Simulation summary

Formula; Symmetry; System; Method; Result; lab value
Mn₂FeNi; P4/mmm, tetragonal; -; MEAM (force field); lowest zone-center optical phonon frequency (negative if imaginary) 179.3 cm⁻¹; -
NaNO₂; Imm2, orthorhombic; -1.6% [001] uniaxial strain; MACE-MPA-0+D3(BJ) (machine-learned potential); lowest zone-center optical phonon frequency (negative if imaginary) 140.4 cm⁻¹; -
γ-TiH; P4₂/mmc, tetragonal; +3% isotropic strain within the (001) plane; DFT (PBE); lowest zone-center optical phonon frequency (negative if imaginary) 188.4 cm⁻¹; -
MgCdSSe; P3m1, trigonal; lattice parameters set to MgZnSSe values; MACE-MPA-0 (machine-learned potential); lowest zone-center optical phonon frequency (negative if imaginary) 36.86 cm⁻¹; -
InGa2AlO6; R3; -; DFT (PBEsol); "lowest zone-center optical phonon frequency (negative if imaginary) 148.6 cm⁻¹; average high-frequency dielectric constant 4.250; directionally averaged long-wavelength refractive index 2.062; linear birefringence (e-ray index minus o-ray index) -0.030"; -
Mg₂ZnO₃; Immm, orthorhombic; -0.8% isotropic strain within the (010) plane; DFT (PBEsol); "lowest zone-center optical phonon frequency (negative if imaginary) 169.8 cm⁻¹; average high-frequency dielectric constant 3.767"; -
CaLaAl₂O₆; Fm-3m, cubic; -; MACE-MPA-0 (machine-learned potential); lowest zone-center optical phonon frequency (negative if imaginary) -82.38 cm⁻¹; -
TiGeO₄; Cmmm, orthorhombic; -; MACE-MPA-0 (machine-learned potential); lowest zone-center optical phonon frequency (negative if imaginary) 107.6 cm⁻¹; -
wurtzite BeTe; -; -0.75% [11-20] uniaxial strain; DFT (PBEsol); "lowest zone-center optical phonon frequency (negative if imaginary) 65.30 cm⁻¹; average high-frequency dielectric constant 7.506"; unstrained BeTe (F-43m): electronic permittivity = 6.9
HgZn3S4; P3m1; -1.5% biaxial strain in the (0001) plane; DFT (PBE); lowest zone-center optical phonon frequency (negative if imaginary) 29.16 cm⁻¹; -
Ni₂InSb; Immm, orthorhombic; pressure: 4 GPa; DFT (PBE); lowest zone-center optical phonon frequency (negative if imaginary) 81.60 cm⁻¹; -
PbZnS₂; I4/mcm, tetragonal; -; PET-MAD-S 1.6 (machine-learned potential); lowest zone-center optical phonon frequency (negative if imaginary) -58.28 cm⁻¹; -
Ag₂TaNbO₆; P4/mmm, tetragonal; lattice parameters set to K₂TaNbO₆ values; SevenNet-0 (machine-learned potential); lowest zone-center optical phonon frequency (negative if imaginary) -184.6 cm⁻¹; -
AlBN₂; R3m, rhombohedral; +1% isotropic strain within the (0001) plane; SevenNet-l3i5 (machine-learned potential); lowest zone-center optical phonon frequency (negative if imaginary) 279.9 cm⁻¹; -
ordered Cd₀.₅Zn₀.₅Te; P-4m2, tetragonal; -; DFT (LDA); lowest zone-center optical phonon frequency (negative if imaginary) 35.62 cm⁻¹; -
ordered Ta₀.₅Nb₀.₅Sb; Imm2, orthorhombic; -; PET-OMat-S (machine-learned potential); lowest zone-center optical phonon frequency (negative if imaginary) 102.7 cm⁻¹; -